Simulation summary

r2SCAN run on HgIrP2O8 (C2/m) finished: mean atomic volume = 13 A^3/atom
r2SCAN+U+rVV10 run on Fe2AgCsBr8 (P-3) finished: mean atomic volume = 31 A^3/atom
r2SCAN run on LaZn6 (Pnma) finished: mean atomic volume = 17 A^3/atom
r2SCAN run on Sc5MgBi3 (P63/mcm) finished: mean atomic volume = 24 A^3/atom
r2SCAN run on Ru4CeB4 (I41/acd) finished: mean atomic volume = 12 A^3/atom
r2SCAN+rVV10 run on Ba8PN3I4 (R-3m) finished: mean atomic volume = 33 A^3/atom
r2SCAN run on HgCa3F8 (Pm-3m) finished: mean atomic volume = 14 A^3/atom
r2SCAN run on Ba2NH (R-3m) finished: mean atomic volume = 24 A^3/atom; vs experiment: volume = 23.97 Å³/atom (293 K, diffraction)
r2SCAN+U run on Mn7F18 (P-1) finished: mean atomic volume = 15 A^3/atom
r2SCAN run on Au2Cu5Pd5 (C2/m) finished: mean atomic volume = 14 A^3/atom
r2SCAN+rVV10 run on C5H2F4N2 (P21/c) finished: mean atomic volume = 10 A^3/atom; vs experiment: volume = 11.61 Å³/atom (296 K, diffraction)
r2SCAN run on ScZn2 (Imma) finished: mean atomic volume = 17 A^3/atom
r2SCAN run on ScMgZnGa (F-43m) finished: mean atomic volume = 18 A^3/atom
r2SCAN+U+rVV10 run on TlNiIrCl6 (P312) finished: mean atomic volume = 26 A^3/atom
r2SCAN+rVV10 run on C4H10N2O (P21/c) finished: mean atomic volume = 8 A^3/atom; vs experiment: volume = 8.20 Å³/atom (150 K, diffraction)
r2SCAN run on Pd2Mg5Ba (Immm) finished: mean atomic volume = 24 A^3/atom